orthorhombic NiPtGeSi (space group Pmc2_1, #26); MACE-MPA-0 (machine-learned potential) (remark: without LO-TO splitting); highest-frequency Γ mode without LO–TO splitting 357 cm^-1
delafossite copper indium oxide, mercury replacing indium (Hg_In), 1 in 7; SevenNet-0 (machine-learned potential); substitutional energy 3.38 eV
Ca2AsH (space group P4/mmm); B3LYP; calculated largest energy gap near the Fermi level 0.708 eV; calculated energy of the lowest unoccupied state relative to the highest occupied state 0.708 eV
monoclinic MoW3Te8 (space group Pm, #6), neutral tellurium vacancy defect (Vac_Te) (site 8 of 8), 24-atom cell, from the pure elements; PBE+D3(BJ); energy of formation 2.51 eV
trigonal Sn4GaBa (space group P3m1, #156); DFT-PBEsol; E_form -0.34 eV per atom
cubic spinel cadmium indate; DFT-PBE; cell length a 9.316 Å; density 6.671 g cm⁻³; average distance from each atom to its closest neighbor 2.216 Å; mean bond length at the In site for 6-fold coordination 2.214 Å [measured: a = 9.165 Å (spinel), density 6.92 g/cm³ (spinel, powder)]
trigonal SiGe (space group P3m1, #156), antimony replacing silicon (Sb_Si) (site 3 of 6), 1 in 18; DFT (LDA); calculated energy of the lowest unoccupied state relative to the highest occupied state 0.000 eV; calculated largest energy gap near the Fermi level 0.213 eV [measured: Si0.5Ge0.5 (alloy, amorphous): optical gap 1.43 eV (film, hydrogenated a-Si,Ge:H, about 50 at.% Ge, magnetron sputtered, Tauc plot)]
NiMo, thin film exposing the (110) face, about 11 Å thick ({100} on the underlying cubic axes); DFT-r2SCAN; E_vac − EF 4.27 eV
monoclinic In2TeSe (space group Cm, #8), isolated sheet, 2 layers; DFT (LDA) (remark: doubtful); ionisation energy 5.36 eV
La2IrAgSb2 (space group R3m), (11-20) surface, 4.7 Å film; DFT-PBEsol; ionisation energy 3.40 eV
rhombohedral CGe2Si5 (space group R3m, #160), arsenic replacing germanium (As_Ge) (site 2 of 2), 1 in 8; DFT-PBEsol; density of states N(E) averaged over approximately EF ± 0.4 eV 0.123 states/eV per atom
CrB-type molybdenum monoboride(001) slab, 7.7 Å film; CHGNet 0.3.0 (machine-learned potential); specific surface energy 2.11 J/m2
orthorhombic tin monosulfide(010) slab (space group Pnma, #62), 6.0 Å film; DFT-PBEsol; E_vac − E_CBM 4.28 eV [measured: SnS (Pnma): electron affinity 3.65 eV (single crystal, 300 K, XPS and IPES)]
YMnAl (space group P4/nmm), (100) surface, 6.3 Å film; PET-OMat-S (machine-learned potential); specific surface energy 1.27 J/m2
rhombohedral PdAg3Co4 (space group R-3m, #166); EAM (force field); cell volume per atom 14.0 Å3/atom
hexagonal titanium dioxide(10-11) slab (space group P6_222, #180), 7.8 Å film; DFT-r2SCAN; E_vac − E_CBM 4.40 eV [measured: TiO2 (rutile, P42/mnm): electron affinity 3.9 eV (approximate)]
trigonal copper iodide (space group P3m1, #156), isolated sheet, 2 layers; r2SCAN+D3(BJ); harmonic average of the effective mass of holes over crystal directions 0.564 m_0
CoOs5 (space group R32); optB88-vdW; density of states N(E) averaged over approximately EF ± 0.4 eV 0.815 states/eV per atom
monoclinic Ga5As4Sb (space group Cm, #8), silicon replacing gallium (Si_Ga) (site 5 of 5), 1 in 15; DFT-PBEsol; cell length a 7.109 Å; lattice parameter b 4.101 Å; lattice constant c 16.62 Å; mean distance between the dopant and its 4 nearest neighbours 2.428 Å; ΔV_atom/V_atom 0.418 %
cubic In2CuS4 (space group Fd-3m, #227); PET-MAD-S 1.6 (machine-learned potential); cell volume per atom 20.8 Å3/atom
hexagonal perovskite rubidium nickel chloride, neutral rubidium vacancy defect (Vac_Rb), 30-atom cell; DFT-PBE; total spin moment ms of the cell 11 Bohr magnetons; largest on-site spin moment 1.329 Bohr magnetons
CrB-type NiHf(010) slab, 14.6 Å film; DFT-PBEsol; average distance from each atom to its closest neighbor 2.601 Å; film thickness measured between the outermost atomic centers 12.29 Å; minimum interatomic distance 2.573 Å
B27 titanium monosilicide(001) slab, 5.0 Å film; DFT-PBE; E_vac − EF 4.08 eV
cubic rubidium hexabromostannate, tellurium replacing bromine (Te_Br), 16.7% Te; DFT-PBE; calculated largest energy gap near the Fermi level 1.605 eV; calculated energy of the lowest unoccupied state relative to the highest occupied state 0.000 eV
orthorhombic GeSiO4(100) slab (space group Cmmm, #65), 12.1 Å film; WC; ionisation energy 8.01 eV
orthorhombic GaMn2Si (space group Pmn2_1, #31); DFT-PBE; cell volume per atom 13.1 Å3/atom
CdSiBi2 (space group I-42d), (110) surface, 4.6 Å film; DFT-PBE; ionisation energy 4.37 eV
A15 trivanadium silicide; DFT-r2SCAN; cell volume per atom 12.8 Å3/atom [measured: volume 13.30 Å³/atom (diffraction)]
orthorhombic Zr2Hf5N7 (space group Immm, #71), tantalum replacing hafnium (Ta_Hf) (site 3 of 3), 20% Ta; DFT-r2SCAN; density of states N(E) averaged over approximately EF ± 0.4 eV 0.315 states/eV per atom
monoclinic SnCuAg2 (space group P2_1/m, #11); DFT-PBEsol; cell volume per atom 16.8 Å3/atom
gamma-lithium aluminum oxide, neutral aluminum self-interstitial (Al_i), 32-atom cell; BLYP; total spin moment ms of the cell 1 Bohr magnetons; largest on-site spin moment 0.170 Bohr magnetons
tetragonal Nb2SrBaO6 (space group P4/mmm, #123), neutral oxygen vacancy defect (Vac_O) (6-fold site), 30-atom cell, from the pure elements; DFT-r2SCAN (remark: doubtful: it includes the strain energy of another functional's geometry); energy of formation 6.57 eV